First-principles data

| Compound | Symmetry | Case | experiment | Method | Remark | V/N [Å3/atom] |
|---|---|---|---|---|---|---|
| SnAg$_{2}$Cl$_{6}$ | R$\bar{3}$ | - | - | DFT (PBEsol) | doubtful: two programs disagree under PBEsol | 26.2 |
| B3 beryllium selenide | - | - | - | mBEEF | - | 17.1 |
| CaAg2Se2 | P-3m1 | - | - | r2SCAN meta-GGA | - | 23.2 |
| CuMoTi | P4/nmm | - | - | r2SCAN meta-GGA | - | 14.5 |
| RuNi2Al2Ge | I4/mmm | - | - | r2SCAN meta-GGA | - | 12.4 |
| NiPtIrTa | Pmmm | - | - | DFT (PBEsol) | - | 14.1 |
| Zr2Mo2C3Si | Imm2 | - | - | r2SCAN meta-GGA | - | 13.2 |
| MgNiCoMn | F$\bar{4}$3m | - | - | HSE06 hybrid DFT | doubtful | 14.0 |
| T′-lanthanum cuprate | I4/mmm | -2% biaxial strain in the (001) plane | unstrained La2CuO4 (Cmce): volume 13.63 Å³/atom (diffraction) | vdW-DF3-opt1 | - | 13.8 |
| ordered In$_{0.25}$Ga$_{0.75}$P$_{0.75}$Sb$_{0.25}$ | R3m | - | - | r2SCAN+D4+SOC | - | 23.4 |
| GaAg$_{3}$La | Cm | - | - | HSE06 hybrid DFT | - | 21.7 |
| InZrHfMg | P2/m | - | - | HISS | - | 21.6 |
| manganese metal | R$\bar{3}$m | at 10 GPa | Mn (I-43m) at ambient pressure: volume 12.20 Å³/atom (diffraction) | HSE06 hybrid DFT | - | 9.9 |
| AlSb | F-43m | -2% uniaxial strain along [111] | unstrained AlSb (F-43m): volume 28.86 Å³/atom (diffraction) | r2SCAN meta-GGA | - | 29.2 |
| zinc-blende magnesium telluride | - | - | MgTe (P63mc): volume 32.42 Å³/atom (diffraction) | r2SCAN meta-GGA | - | 33.8 |
| ZnAuTiSi | Pmmm | - | - | HSE06 hybrid DFT | - | 15.2 |
| AlCoNbLi | F$\bar{4}$3m | - | - | revPBE0 | - | 12.9 |
| PtAl$_{3}$ | Pm$\bar{3}$m | - | - | r2SCAN meta-GGA | - | 14.8 |
| Sc$_{3}$N$_{2}$ | P$\bar{3}$m1 | - | - | HSE06 hybrid DFT | - | 14.0 |
| Sc2GaAlN4 | P4/mmm | at 4.5 GPa | - | HSE06 hybrid DFT | - | 10.1 |
| AlPdCaSi$_{2}$ | I$\bar{4}$m2 | +3.6% biaxial strain in the (100) plane | - | SevenNet-l3i5 (machine-learned potential) | - | 18.5 |
| ordered W$_{0.75}$Mo$_{0.25}$C | Pmm2 | - | - | r2SCAN meta-GGA | - | 10.4 |
| A15 trichromium silicide | - | - | volume 11.81 Å³/atom (diffraction) | MACE-MPA-0 (machine-learned potential) | - | 11.4 |
| germania | Ama2 | - | GeO2 (P42/mnm): volume 9.26 Å³/atom (diffraction) | r2SCAN meta-GGA | - | 16.3 |
| PtK$_{2}$S$_{2}$ | Cmc2$_{1}$ | - | PtK2S2 (Immm): volume 23.82 Å³/atom (diffraction) | DFT (PBEsol) | - | 24.3 |
| BiSF | Pnma | - | - | r2SCAN+D3(BJ) | - | 18.7 |
| ordered TiGe$_{0.5}$Si$_{0.5}$ | Pmma | - | - | HSE06 hybrid DFT | - | 17.2 |
| Al$_{3}$Cu$_{2}$Ni | P$\bar{3}$m1 | - | - | DFT (PBEsol) | - | 12.4 |
| WNbC2 | Pmm2 | - | - | DFT (PBEsol) | - | 10.8 |
| ordered Ta$_{0.5}$Nb$_{0.5}$ | P2$_{1}$/m | - | - | PET-OMat-S (machine-learned potential) | - | 18.3 |
| ordered Rb$_{0.5}$Na$_{0.5}$TaO$_{3}$ | Fm$\bar{3}$m | - | - | r2SCAN meta-GGA | - | 12.8 |
| ordered Hf$_{0.5}$Ti$_{0.5}$SeTe | P$\bar{3}$m1 | +0.5% uniaxial strain along [11-20] | - | BEEF-vdW | - | 27.4 |